First-principles data

Crystal & Space group & experiment & Functional & Result \\
\hline
cubic PtSbY & F4̄3m & hole mobility = 300 cm²/(V s) (350 K, Hall mobility, Hall effect) & PBEsol on HSE06 bands+SOC & direction-averaged μ_e at room temperature 1598 cm² V⁻¹ s⁻¹; electron mobility parallel to the applied stress at room temperature 1598 cm² V⁻¹ s⁻¹; average μ_e perpendicular to the stress direction at room temperature 1598 cm² V⁻¹ s⁻¹; μ_h (300 K, directional average) 1850 cm² V⁻¹ s⁻¹; hole mobility parallel to the applied stress at room temperature 1850 cm² V⁻¹ s⁻¹; 300 K mobility of holes averaged over directions perpendicular to the stress 1850 cm² V⁻¹ s⁻¹ \\
tetragonal AlCl₄Cu & I4̄ & - & GGA-PBEsol & highest phonon frequency at q = 0 for the cell used in the calculation 491.8 cm-1 \\